SevenNet-l3i5 (machine-learned potential) predicts that the niobium tin oxide NbSnO4 (R-3m) (remark: without LO-TO splitting) has an ω_max(Γ) of 573 cm-1. PBEsol gives KLi2AsO4 (I-42m) a Voigt–Reuss–Hill shear modulus of 32.58 GPa, a Young's modulus (Voigt–Reuss–Hill average) of 82.09 GPa, a stiffness matrix element C11 of 112.8 GPa, a stiffness matrix element C12 of 48.03 GPa and a stiffness matrix element C13 of 34.44 GPa. PBE predicts that SbAs (R3m) (remark: doubtful) has a N(E) within ~0.2 eV of EF of 0.070 states/eV per atom. SevenNet-l3i5+D3(BJ) (machine-learned potential) gives the hafnium zirconium sulfide HfZrS4 (Pmmn) a mean atomic volume of 20.3 Å³ per atom. rev-vdW-DF2 predicts that rock-salt germanium monoselenide (Fm-3m) has a bulk modulus K of 60 GPa. In experiments on GeSe (Pnma), the bulk modulus is 37.9 GPa. PBEsol gives the lead tin niobium oxide Pb2SnNbO6 (P4/mmm) (at 12 GPa) a N(E) within ~0.2 eV of EF of 0.495 states/eV per atom. RPBE predicts that a 2D sheet of SnPt3S2Se6 (-1.6% uniaxial strain along a shortest lattice vector) has an ionization potential (IP) of 5.22 eV. PBE predicts that HfB (hafnium monoboride) (Fm-3m) (on the lattice of HfC) has a N(E) within ~0.2 eV of EF of 0.495 states/eV per atom and a mean carrier speed at the Fermi energy of 7.234 10⁵ m/s. PET-OMat-S (machine-learned potential) gives Fe3PtNi (P4mm) a ΔEf of -0.07 eV per atom. PBEsol gives intermetallic FePt2Mn (Pmmm) (remark: not the ground state) a calculated energy band gap of 0.00 eV. LDA predicts that trigonal Se (P3221) has a calculated lowest direct band-gap energy E_dir of 0.398 eV. As measured, Se (P3221) has a smallest direct gap of 1.95 eV (at an unstated temperature). revPBE+D3 gives wurtzite indium(III) nitride (P6_3mc) (remark: without LO-TO splitting) an ω_max(Γ) of 560 cm-1. Experiment gives InN (F-43m) a highest zone-centre phonon of 457 cm⁻¹ (film, Raman scattering). PET-OMat-S (machine-learned potential) predicts that ZrO2 (zirconium oxide) (P4_2/nmc) has a mean atomic volume of 11.6 Å³ per atom. In the lab, it shows a volume of 11.16 Å³/atom (diffraction). revTPSS gives Mo3ReS7Te (Cm) (+2.25% biaxial strain in the (100) plane, other dimensions held) a calculated energy band gap of 0.00 eV. MACE-MPA-0 (machine-learned potential) gives zinc-blende boron monophosphide (+2.4% biaxial strain in the (110) plane) a strain-induced change in total energy of 14.07 meV per atom and an average in-plane stress (σxx + σyy)/2 (tensile > 0) of 7.822 GPa. PBEsol predicts that the scandium bismuth gallium oxide ScBi2GaO6 (R3) has a lattice parameter along the a axis of 5.616 Å, a c-axis length of 14.02 Å, a density of 8.181 g/cm³, a mean NN distance of 2.060 Å, a shortest Bi–X distance (X in the first shell) of 2.313 Å and a longest Bi–X distance (X = first-shell neighbor) of 2.486 Å.